Computed values

Within PET-OMat-S (machine-learned potential), W3VC4 (P-6m2) (remark: without LO-TO splitting) is found to have a highest optical phonon frequency at Γ of 759 cm-1. CaZn3Se3Te (R3m) was studied in vdW-DF3-opt2, where its atomic volume equals 27.0 Å³ per atom. Within GW (G₀W₀@HSE06), RbScSe2 (P-3m1) (on the lattice of KScSe2) is found to have a theoretical minimum direct band gap of 3.561 eV. ScNiC2 (Amm2) was studied in PBEsol, where its density of electronic states g(E) within roughly 0.2 eV on either side of the Fermi level equals 0.356 states/eV per atom, its mean Fermi speed equals 3.069 10⁵ m/s, its modulus of rigidity (Hill average) equals 105.5 GPa, its Young's modulus (Voigt–Reuss–Hill average) equals 266.4 GPa, its Drude plasma energy ħω_p averaged over directions equals 3.101 eV and its directionally averaged resistivity–mean free path product equals 17.07 10⁻¹⁶ Ω m². Within r2SCAN+rVV10, CoTeI (Pmmn) (remark: without LO-TO splitting) is found to have a highest optical phonon frequency at Γ of 258 cm-1. Within HSE06, FeCuS (P4/nmm) is found to have an enthalpy of formation of 0.44 eV atom⁻¹. Within PBEsol, PbCd3S4 (Cm) (remark: without LO-TO splitting) is found to have a highest optical phonon frequency at Γ of 308 cm-1. half-Heusler TiIrSb (F-43m) was studied in LDA, where its hole effective mass (harmonic mean over directions) equals 0.580 m_e. Pb2LaNbO6 (I4/m) (fixed Ba2LaNbO6 cell) was studied in HSE06, where its theoretical minimum direct band gap equals 2.983 eV. Zr2ZnAl (Cmmm) was studied in PBEsol+SOC (remark: doubtful: it includes the strain energy of another functional's geometry), where its enthalpy of formation equals -0.37 eV atom⁻¹. In experiments on FeSi (P213), the shear modulus is 116.5 GPa (ultrasonic interferometry with synchrotron X-rays) and the Young's modulus is 312 GPa (polycrystal, 273 K, flexural resonance). Within PET-OMAD-S (machine-learned potential), ε-FeSi (P213) is found to have a modulus of rigidity (Hill average) of 127.9 GPa, a Young's modulus (Voigt–Reuss–Hill average) of 319.8 GPa, an energy relative to the CsCl-type phase of -1.39 meV per atom, a Poisson's ratio (Voigt–Reuss–Hill average) of 0.250, a polycrystalline longitudinal sound velocity of 7.667 km s⁻¹ and a polycrystalline shear wave velocity of 4.424 km s⁻¹. Within vdW-DF-C09, Zr3Mg2 (R-3m) (remark: without LO-TO splitting) is found to have a highest optical phonon frequency at Γ of 311 cm-1. Within r²SCAN, Ba3SrNb2O9 (P-3m1) is found to have an enthalpy of formation of -3.18 eV atom⁻¹. ordered Rb0.75K0.25H (Pm-3m) was studied in HSE06, where its hole effective mass (harmonic mean over directions) equals 0.916 m_e, its modulus of rigidity (Hill average) equals 9.32 GPa, its Young's modulus (Voigt–Reuss–Hill average) equals 22.37 GPa, its elastic stiffness coefficient c11 equals 26.67 GPa, its elastic stiffness coefficient c12 equals 5.34 GPa and its elastic stiffness coefficient c44 equals 8.51 GPa. Within HSE06, Cd4Mg2Se5Te (Cm) is found to have an atomic volume of 29.2 Å³ per atom. Within r2SCAN+D3(BJ), Ag2ZrCl6 (R-3) (biaxially strained by +1% in the (0001) plane) is found to have an atomic volume of 24.6 Å³ per atom.